First-principles data

We ran DFT (PBEsol) on ScPt$_2$Ni [I4/mmm] and found that its elastic constant C12 is 168.8 GPa, its elastic constant C13 is 156.9 GPa, its elastic constant C33 is 274.9 GPa, its elastic constant C44 is 95.01 GPa, its largest spin moment on one atom is 0.418 μB and its Poisson's ratio (Hill average) is 0.318.
We ran DFT (PBEsol) on Fe$_3$Ge [Fm$\bar{3}$m] (ferromagnetic) and found that its volume is 11.3 Å³ per atom. In the lab, Fe3Ge (P63/mmc) shows a volume of 12.21 Å³/atom (diffraction).
We ran DFT (PBEsol) on CrTi$_2$HfN$_4$ [Cmmm] and found that its volume is 9.6 Å³ per atom.
We ran r2SCAN meta-GGA on U$_2$RuGa$_8$ [P4/mmm] (remark: not the ground state) and found that its density of states within about 0.4 eV of the Fermi level is 0.530 states/eV per atom and its spin polarisation near the Fermi level is 19.53 %.
We ran MACE-MPA-0 (machine-learned potential) on YLuZr$_6$Cu$_4$ [I4mm] and found that its volume is 20.6 Å³ per atom.
When YAuAg [I4mm] is calculated with r2SCAN meta-GGA, the volume is 21.0 Å³ per atom.
We ran r2SCAN meta-GGA on CaYSe$_2$ [R$\bar{3}$m] ((0001) plane strained biaxially by +3%) and found that its reflectance at 589 nm is 7.221 %, its refractive index at 589 nm is 1.238, its extinction coefficient at 589 nm is 0.573, its refractive index at 193 nm is 2.419 and its extinction coefficient at 193 nm is 1.878.
We ran DFT (PBEsol) on MnIr4CuCd2 [P4/mmm] (remark: doubtful: it relaxed to a cell whose proportions differ from the given one's by over 8%) and found that its volume is 14.7 Å³ per atom.